Relaxed structures from a DFT study of P on Zn's site in ZnTe (F-43m)

They can include metastable forms and reference structures, such as a clean host or a free molecule. Learned potentials proposed many of the starting structures, and made any amorphous part.

A periodic cell (PTe27Zn26, charge -1, net moment 2 μB), relaxed in r2SCAN+rVV10:
54
Lattice="9.1221 0 -9.1221 0 9.1221 -9.1221 9.1221 9.1221 0" pbc="T T T"
Zn 12.033 12.067 -18.165
Te 10.473 10.417 -16.887
Te 13.601 13.604 -16.713
Te 16.401 16.686 -16.397
Zn 12.091 9.191 -15.266
Zn 9.185 12.051 -15.317
Zn 15.17 12.169 -15.169
Zn 12.152 15.193 -15.192
Zn 9.034 6.115 -15.112
Te 10.621 7.628 -13.662
Te 13.671 10.591 -13.68
Te 10.636 13.592 -13.748
Te 13.675 16.714 -13.658
Te 7.598 10.726 -13.628
Te 16.715 13.618 -13.616
Zn 12.179 12.161 -12.175
Zn 6.09 6.068 -12.138
Zn 12.141 6.127 -12.126
Zn 9.1 9.152 -12.143
Zn 15.258 9.194 -12.093
Zn 18.184 12.104 -12.048
Te 10.982 16.655 -10.963
Te 10.636 4.553 -10.623
Te 7.595 7.604 -10.626
Te 13.673 7.631 -10.609
Te 4.603 10.737 -10.623
Te 10.624 10.675 -10.62
Te 13.746 13.599 -10.633
Te 7.627 13.819 -10.597
Te 16.85 10.484 -10.502
P 8.985 17.003 -9.287
Zn 3.139 6.096 -9.188
Zn 15.305 12.088 -9.152
Zn 9.119 6.077 -9.103
Zn 6.085 9.163 -9.121
Zn 12.152 9.159 -9.091
Zn 9.124 12.243 -9.108
Zn 15.116 6.099 -9.025
Te 7.606 4.545 -7.585
Te 4.575 7.625 -7.606
Te 10.636 7.608 -7.585
Te 7.61 10.685 -7.598
Te 13.629 10.732 -7.584
Te 10.6 13.843 -7.631
Zn 2.987 3.201 -6.12
Zn 6.106 6.12 -6.082
Zn 9.134 9.165 -6.07
Zn 5.934 0.179 -5.924
Te 7.621 7.63 -4.553
Te 10.635 10.742 -4.594
Te 4.555 4.627 -4.547
Zn 3.172 0.207 -3.162
Zn 9.198 6.091 -3.115
Zn 6.124 3.183 -2.986

A periodic cell (PTe27Zn26, charge -3), relaxed in r2SCAN+rVV10 with forces of up to 0.11 eV/Å left:
54
Lattice="9.1221 0 -9.1221 0 9.1221 -9.1221 9.1221 9.1221 0" pbc="T T T"
Zn 12.06 12.162 -18.048
Te 10.468 10.528 -16.878
Te 13.692 13.685 -16.834
Te 15.906 16.39 -15.927
Zn 12.082 9.267 -15.28
Zn 15.162 12.303 -15.177
Zn 12.258 15.155 -15.244
Te 10.631 7.584 -13.799
Te 10.684 13.626 -13.75
Te 13.709 10.63 -13.73
Te 7.61 10.733 -13.659
Te 16.819 13.69 -13.719
Te 13.519 16.757 -13.536
Zn 9.104 9.079 -12.254
Zn 15.231 15.154 -12.275
Zn 12.153 6.116 -12.167
Zn 12.182 12.115 -12.199
Zn 9.198 15.137 -12.218
Zn 15.262 9.274 -12.096
Zn 18.029 12.162 -12.08
Te 10.64 4.554 -10.663
Te 7.577 7.595 -10.683
Te 13.781 7.588 -10.652
Te 10.664 10.549 -10.682
Te 7.648 13.603 -10.708
Te 13.729 13.63 -10.705
Te 4.501 10.68 -10.602
Te 10.616 16.658 -10.636
Te 16.852 10.536 -10.481
Zn 9.147 6.104 -9.161
Zn 9.145 12.106 -9.156
Zn 15.292 12.142 -9.209
Zn 12.204 15.146 -9.216
Zn 12.236 9.077 -9.118
Zn 6.073 9.152 -9.148
P 8.715 16.905 -8.736
Te 10.693 13.61 -7.668
Te 7.595 4.595 -7.616
Te 4.528 7.611 -7.64
Te 10.661 7.597 -7.592
Te 7.585 10.653 -7.596
Te 13.63 10.737 -7.628
Zn 0.286 6.64 -6.878
Zn 9.193 3.017 -6.194
Zn 6.085 6.152 -6.098
Zn 9.134 9.151 -6.077
Zn 2.991 3.05 -6.04
Zn 5.862 0.268 -5.888
Te 4.562 4.579 -4.575
Te 7.619 7.611 -4.537
Te 10.59 10.679 -4.511
Zn 6.027 3.043 -3.009
Zn 2.919 0.03 -2.925
Zn 6.852 6.633 -0.296

A periodic cell (PTe27Zn26, charge -2, net moment 1 μB), relaxed in r2SCAN+rVV10 with forces of up to 0.12 eV/Å left:
54
Lattice="9.1221 0 -9.1221 0 9.1221 -9.1221 9.1221 9.1221 0" pbc="T T T"
Zn 12.051 12.102 -18.134
Zn 15.063 15.13 -18.118
Te 10.495 10.471 -16.88
Te 13.568 13.612 -16.625
Te 16.507 16.704 -16.629
Zn 12.092 9.238 -15.262
Zn 9.33 12.114 -15.271
Zn 15.187 12.158 -15.154
Zn 18.15 15.274 -15.197
Zn 12.07 15.137 -15.071
Te 10.614 7.634 -13.691
Te 13.645 10.64 -13.658
Te 7.61 10.686 -13.709
Te 16.742 13.649 -13.652
Te 13.728 16.719 -13.719
Te 10.489 13.685 -13.625
Zn 6.083 6.067 -12.152
Zn 9.094 9.171 -12.161
Zn 12.127 12.259 -12.224
Zn 9.07 3.009 -12.056
Zn 12.134 6.143 -12.143
Zn 15.232 9.252 -12.099
Te 11.223 16.429 -11.227
Te 10.648 4.574 -10.615
Te 7.6 7.607 -10.634
Te 13.68 7.614 -10.613
Te 4.609 10.729 -10.591
Te 10.635 10.674 -10.636
Te 7.471 13.631 -10.563
Te 13.799 13.566 -10.628
Te 16.898 10.484 -10.514
P 9.295 16.893 -9.463
Zn 6.239 2.961 -9.161
Zn 3.198 6.131 -9.196
Zn 9.117 6.096 -9.082
Zn 6.105 9.151 -9.102
Zn 12.152 9.152 -9.102
Zn 9.133 12.21 -9.103
Te 10.623 13.837 -7.676
Te 7.635 4.542 -7.565
Te 4.591 7.636 -7.565
Te 10.657 7.604 -7.559
Te 7.638 10.655 -7.557
Te 13.657 10.713 -7.613
Zn 2.993 3.176 -6.168
Zn 6.022 0.08 -6.053
Zn 6.12 6.091 -6.059
Zn 9.171 9.142 -6.015
Te 4.532 4.605 -4.564
Te 10.671 10.749 -4.58
Te 7.591 7.645 -4.514
Zn 3.224 0.22 -3.139
Zn 6.077 3.066 -3.088
Zn 8.499 6.767 -2.229

A periodic cell (PTe27Zn26, net moment 1 μB), relaxed in r2SCAN+rVV10:
54
Lattice="9.1221 0 -9.1221 0 9.1221 -9.1221 9.1221 9.1221 0" pbc="T T T"
Te 10.621 10.587 -16.752
Te 13.63 13.637 -16.748
Te 16.53 16.722 -16.517
Zn 12.189 9.134 -15.178
Zn 15.178 12.166 -15.205
Zn 9.064 6.093 -15.141
Te 10.623 7.623 -13.68
Te 13.708 10.628 -13.657
Te 7.555 10.661 -13.651
Te 10.617 13.636 -13.731
Te 16.701 13.636 -13.653
Te 13.634 16.689 -13.728
Zn 12.149 6.117 -12.15
Zn 9.106 9.138 -12.152
Zn 12.16 12.165 -12.185
Zn 15.182 15.2 -12.182
Zn 15.285 9.207 -12.078
Zn 18.132 12.078 -12.089
Te 10.86 16.722 -10.827
Te 10.598 4.557 -10.689
Te 7.58 7.591 -10.661
Te 4.596 10.664 -10.686
Te 13.716 13.631 -10.662
Te 13.671 7.639 -10.643
Te 10.618 10.668 -10.649
Te 7.615 13.77 -10.627
Te 16.892 10.47 -10.473
Zn 3.111 6.086 -9.172
Zn 15.279 12.075 -9.229
Zn 9.109 6.076 -9.136
Zn 15.152 6.118 -9.103
Zn 6.092 9.139 -9.135
Zn 12.146 9.152 -9.124
Zn 9.116 12.21 -9.125
P 0.63 8.319 -8.498
Te 7.558 4.556 -7.644
Te 4.569 7.622 -7.617
Te 10.611 7.612 -7.631
Te 7.594 10.669 -7.621
Te 13.627 10.725 -7.636
Te 10.599 13.794 -7.643
Zn 9.011 3.044 -6.094
Zn 2.996 3.156 -6.125
Zn 6.099 6.117 -6.092
Zn 12.104 6.062 -6.137
Zn 9.121 9.153 -6.096
Zn 5.918 0.129 -6.02
Te 4.55 4.613 -4.573
Te 7.603 7.64 -4.568
Te 10.608 10.725 -4.614
Zn 3.105 0.134 -3.201
Zn 9.143 6.12 -3.084
Zn 6.091 3.146 -3.032
Zn 3.027 3.048 -0.113
